Simulation summary

According to DFT (PBEsol), BaAu₂HfSe₃S in #1 has a D_calc of 7.594 g/cm3, a nearest-neighbor distance averaged over all atoms of 2.525 Å, a lattice parameter a of 6.267 Å, a cell parameter along the b axis of 6.592 Å, a cell length c of 6.653 Å and an average distance from the Au site to its first coordination shell of 2.824 Å.
According to DFT (PBEsol), LaAu₂In₂ in #139 has an electronic DOS in a window of about ±0.2 eV centered on the Fermi energy of 0.528 states/eV per atom, a Voigt–Reuss–Hill shear modulus of 23.05 GPa, a polycrystalline Young's modulus (Hill) of 63.78 GPa, a C11 of 107.7 GPa, a C12 of 76.86 GPa and a C13 of 81.78 GPa.
According to vdW-DF2, CoNiGeSi₃ in #160 (+1.6% uniaxial strain along [0001]) has an atomic volume of 14.9 Å³ per atom.
At the hybrid DFT (HSE06) level, Sn5Ge4Si3 in Cm shows a calculated E_gap of 0.00 eV.
According to DD-RSH-CAM, Ga2AlBP4 in Amm2 (-4.5% uniaxial strain along [010]) has a calculated lowest direct bandgap of 1.455 eV.
According to hybrid DFT (HSE06), ScTiIr in #189 has an electronic DOS in a window of about ±0.2 eV centered on the Fermi energy of 0.820 states/eV per atom.
At the DFT (PBEsol) level, Ta₂Rh in #140 (on the lattice of Ta2Co) shows a product of resistivity and electron mean free path along the c direction of 13.53 10⁻¹⁶ Ω m².
At the PET-OMat-S (machine-learned potential) level, AlCu in Cmcm shows an atomic volume of 13.7 Å³ per atom. Measurements on AlCu (C2/m) find a volume of 14.03 Å³/atom (diffraction).
At the HSE06+BSE level, MgZnO2 in Pmn21 (-0.8% biaxial strain in the (001) plane) shows a refractive index at 589 nm including excitonic effects of 1.911.
According to DD-PBE0, Li₃PTeSe₃ in #8 has a calculated lowest direct bandgap of 2.958 eV.
At the DFT (PBEsol) level, Al₄PAs₂Sb in #121 (+1% uniaxial strain along [100]) shows a lowest zone-center optical phonon frequency (negative if imaginary) of 84.56 cm-1, an orientation-averaged phonon thermal conductivity at room temperature of 30.36 W/m·K, a lattice contribution to the thermal conductivity normal to the c axis at room temperature of 31.39 W/m·K, a c-axis component of the lattice thermal conductivity tensor at room temperature of 28.29 W/m·K and a direction-averaged lattice contribution to the thermal conductivity at room temperature with every element isotopically pure of 30.76 W/m·K.
According to DFT (r2SCAN), Mg₂SiO₄ (magnesium orthosilicate) in #164 (+1% biaxial strain in the (0001) plane) has a lowest zone-center optical phonon frequency (negative if imaginary) of 157.6 cm-1, a direction-averaged optical dielectric constant of 2.704, an orientationally averaged refractive index in the long-wavelength limit of 1.644 and a birefringence (ne − no) of 0.021. When unstrained Mg2SiO4 (forsterite, Pnma) is measured, the size of the birefringence is 0.035 (at 589 nm). When unstrained Mg2SiO4 (olivine) is measured, the refractive index is 1.651 (at 589 nm, mean index).
According to PBEsol+D3(BJ), InGaO₃ in #36 (remark: doubtful: it relaxed to a cell whose proportions differ from the given one's by over 8%) has a calculated E_gap of 1.04 eV. As measured, InGaO3 (β-Ga2O3 type, C2/m) has a band gap of 3.3 eV (approximate).
According to DFT (PBEsol), MnAu₅ in #65 (on the lattice of MnPd5) has a lowest zone-center optical phonon frequency (negative if imaginary) of 98.08 cm-1.
According to DFT (r2SCAN), Ir₂Ag₃ in #166 has a formation energy from the elements of 0.29 eV per atom.
At the PBEsol+DMFT level, TaPd5 in Cmmm shows a largest paramagnetic-state d-shell local moment at long times of 0.011 Bohr magnetons, a maximum equal-time d-shell moment of 0.748 Bohr magnetons and an effective mass enhancement of 1.024.
According to DFT (PBEsol), Ba₄AsBr₄Cl in #71 has a direction-averaged optical dielectric constant of 4.216 and an orientationally averaged refractive index in the long-wavelength limit of 2.053.
At the PET-MAD-S 1.6+D3(BJ) (machine-learned potential) level, Ga₂S₅ in #87 (remark: without LO-TO splitting) shows a highest optical phonon frequency at Γ of 418 cm-1.
According to TASK, MgZn₄SeTe₄ in #44 has a CBM effective mass of 0.18 m_0.
According to DD-RSH-CAM, Cs₂TaSCl₅ in #107 has a calculated E_gap of 5.09 eV.
At the optB88-vdW level, VMnIrNi in #47 (+1% uniaxial strain along [100]) (remark: doubtful) shows an electronic DOS in a window of about ±0.2 eV centered on the Fermi energy of 0.971 states/eV per atom, a ⟨vF⟩ of 2.905 10⁵ m/s, a spin polarization ratio near the Fermi energy of -1.05 % and a largest on-site spin moment of 2.427 Bohr magnetons.
According to DFT-LDA, Mg5S3SeTe in Imm2 (+2.25% shear strain between [100] and [010]) has an energy relative to the unstrained structure of 0.446 meV atom⁻¹ and a σ_shear of 0.254 GPa.
According to OFR2, Ni₂P (dinickel phosphide) in #225 has a formation energy from the elements of -0.51 eV per atom. In the lab, Ni2P (P-62m) shows a formation enthalpy of -44 kcal/mol (298 K).
According to MACE-MPA-0 (machine-learned potential), Ti₂AlN in #194 (-1% uniaxial strain along [1-100]) has an atomic volume of 13.1 Å³ per atom.